1. tetragonal MnCrCaP2 in I-4m2, #119: BLYP N(E) within ~0.2 eV of EF 0.573 states/eV per atom, electron spin polarization in an energy window around EF -2.45 %, maximum atom-resolved spin moment 1.637 μ_B
2. cubic CrMoV2 in F-43m, #216, under biaxial strain of +3% in the (001) plane: DFT-PBEsol (remark: without LO-TO splitting) highest optical phonon frequency at Γ 296 cm^-1
3. PtGaGe in F-43m: DFT-r2SCAN C44 25.10 GPa, ν_VRH 0.420, vL (polycrystal) 3.923 km/s, transverse wave speed cT in a polycrystalline solid 1.458 km/s, Debye characteristic temperature from elastic data 188.9 K
4. Gd3PdRh5In3 in Imm2: DFT-PBEsol magnetic moment 1.78 μB/atom
5. trigonal Mo4HfSe9Te in P3m1, #156: DFT (LDA) ΔEf -0.55 eV/atom
6. SnPbGe2Si8 in P1: PET-OMat-S (machine-learned potential) average volume per atom 23.4 Å³ per atom
7. Cd3Zn2Se2Te3 in R3m: DFT-PBEsol average volume per atom 29.2 Å³ per atom
8. rhombohedral YLi2O6I in R-3, #148, pressurized to 4 GPa: SevenNet-0+D3(BJ) (machine-learned potential) average volume per atom 11.3 Å³ per atom
9. trigonal InSiTe3 in P-31m, #162, under uniaxial strain of -2.4% in the [1-100] direction, other dimensions fixed: r²SCAN+D3(BJ) (remark: without LO-TO splitting) highest optical phonon frequency at Γ 492 cm^-1
10. 3R graphite (C), pressurized to 3 GPa: DFT (LDA) lowest zone-center optical phonon frequency (negative if imaginary) 818.0 cm^-1
11. trigonal Al3Cu2 in P-3m1, #164, sheared by +2.4% between the [11-20] and [0001] axes: DFT-r2SCAN (remark: without LO-TO splitting) highest optical phonon frequency at Γ 361 cm^-1
12. MgCdPt2O6 in R3: DFT-HSE06 calculated lowest direct band-gap energy E_dir 2.431 eV
13. tetragonal ordered HgS0.75Se0.25 in I4/mmm, #139: AM05 ΔEf 0.01 eV/atom
14. hexagonal ordered Ca2NCl0.5I0.5 in P-6m2, #187: DFT (LDA) calculated VBM–CBM gap 2.22 eV
15. monoclinic InSc3Sr2O8 in Cm, #8, under biaxial strain of +2.25% in the (100) plane: DFT-HSE06 calculated lowest direct band-gap energy E_dir 4.787 eV, E_strained − E_unstrained 10.75 meV/atom, average of the two in-plane principal stresses (tension taken as positive) 5.833 GPa
16. CdPSeTe2 in C2/m: DFT (LDA) average volume per atom 27.5 Å³ per atom
17. tetragonal AlCo2La2Si in P4mm, #99: r²SCAN+rVV10 N(E) within ~0.2 eV of EF 0.528 states/eV per atom
18. rhombohedral ordered Cd0.8Hg0.2Te in R3m, #160, sheared by +1.5% between the [11-20] and [0001] axes: DFT-r2SCAN mean distance to the closest neighbouring atom 2.838 Å, shortest Hg nearest-neighbour distance 2.842 Å, longest Hg bond length in the first coordination shell 2.847 Å
19. cubic NiZnScMg in F-43m, #216: DFT-HSE06 K0 84 GPa
20. orthorhombic SrO2 in Cmcm, #63, under biaxial strain of +2% in the (001) plane: DFT-PBEsol (remark: without LO-TO splitting) highest optical phonon frequency at Γ 880 cm^-1 [measured: unstrained SrO2 (I4/mmm): highest zone-centre phonon = 865 cm⁻¹ (powder, Raman)]
21. tetragonal LiSrN in I4mm, #107: r²SCANh calculated lowest direct band-gap energy E_dir 2.322 eV
22. monoclinic ZnZr2N in C2/m, #12: DFT-r2SCAN lattice parameter a 5.675 Å, unit cell dimension b 3.277 Å, unit cell dimension c 7.166 Å, ρ_calc 6.763 g/cm³, mean distance to the closest neighbouring atom 2.428 Å, average distance between Zr and its 3 nearest neighbours 2.270 Å
23. tetragonal AlAuLaSi2 in I4mm, #107: r²SCAN+D3(BJ)-ATM N(E) within ~0.2 eV of EF 0.244 states/eV per atom
24. rhombohedral SnNiO3 in R3c, #161: DFT-r2SCAN (remark: not the ground state) average volume per atom 11.0 Å³ per atom